{"compound": "SrMg2In", "space_group": "P4/mmm", "method": "GGA-PBEsol", "ρ [g/cm3]": 3.675, "avg. NN distance rNN [Å]": 3.192, "unit-cell edge length a [Å]": 3.908, "lattice parameter c [Å]": 7.429, "mean bond length between the In site and its 8 nearest neighbours [Å]": 3.154}
{"compound": "KYS2", "space_group": "R-3m", "method": "r²SCAN", "lowest optical-branch frequency at the BZ center (negative for an imaginary mode) [cm^-1]": 107.2, "⟨ε∞⟩": 4.421, "static refractive index n(0) averaged over directions": 2.103, "optical birefringence (extraordinary minus ordinary)": -0.244}
{"compound": "ordered W0.375Mo0.625N", "space_group": "P3m1", "system": "ε = +2.4% along [0001], all other strain components zero", "method": "r²SCAN", "density of states N(E) averaged over approximately EF ± 0.4 eV [states/eV per atom]": 0.367, "uniaxial stress (+ tensile, − compressive) [GPa]": 17.08}
{"compound": "W3GeSi5", "space_group": "Cm", "method": "rSCAN", "remark": "doubtful: it includes the strain energy of another functional's geometry", "formation enthalpy [eV per atom]": -0.21}
{"compound": "TiVO4", "space_group": "Pmn2_1", "method": "DFT-LDA", "remark": "doubtful: it includes the strain energy of another functional's geometry", "formation enthalpy [eV per atom]": -3.05}
{"compound": "TiTaNbN3", "space_group": "I4mm", "method": "SevenNet-l3i5 (machine-learned potential)", "lowest optical-branch frequency at the BZ center (negative for an imaginary mode) [cm^-1]": 80.97}
{"compound": "ordered MoS0.5Se1.5", "system": "sheet", "method": "MACE-MPA-0 (machine-learned potential)", "formation enthalpy [eV per atom]": -0.73}
{"compound": "bismuth monoselenide", "space_group": "P6_3mc", "method": "vdW-DF-C09", "mean atomic volume [Å3/atom]": 31.0, "lab value": "BiSe (Fm-3m): volume = 26.87 Å³/atom (diffraction)"}
{"compound": "ScAl3O6", "space_group": "R3", "system": "-1.5% biaxial strain in the (0001) plane", "method": "GGA-PBEsol", "mean atomic volume [Å3/atom]": 9.1}
{"compound": "GaAl2Sb3", "space_group": "Imm2", "system": "+1.5% uniaxial strain along [010]", "method": "GGA-PBEsol", "unit-cell edge length a [Å]": 4.352, "lattice parameter b [Å]": 13.24, "lattice parameter c [Å]": 6.098, "ρ [g/cm3]": 4.619, "avg. NN distance rNN [Å]": 2.662, "shortest Al–neighbor distance in the first coordination shell [Å]": 2.669}
{"compound": "MoTaN2", "space_group": "P-6m2", "method": "DFT-LDA", "density of states N(E) averaged over approximately EF ± 0.2 eV [states/eV per atom]": 0.547, "Fermi velocity averaged over the Fermi surface [10⁵ m/s]": 3.382}
{"compound": "ordered Sc0.75In0.25N", "space_group": "P4/mmm", "method": "PET-MAD-S 1.6 (machine-learned potential)", "formation enthalpy [eV per atom]": -1.64}
{"compound": "SrSnO3", "space_group": "R-3", "method": "GGA-PBEsol", "electron effective mass [m₀]": 0.35}
{"compound": "Ta3V4ReO20", "space_group": "Pm", "method": "PBE+U", "formation enthalpy [eV per atom]": -2.70}
{"compound": "WGeSi", "space_group": "I4mm", "method": "GGA-PBE", "formation enthalpy [eV per atom]": -0.10}
{"compound": "WNb2CN2", "space_group": "C2", "method": "PET-MAD-S 1.6 (machine-learned potential)", "bulk elastic modulus [GPa]": 270}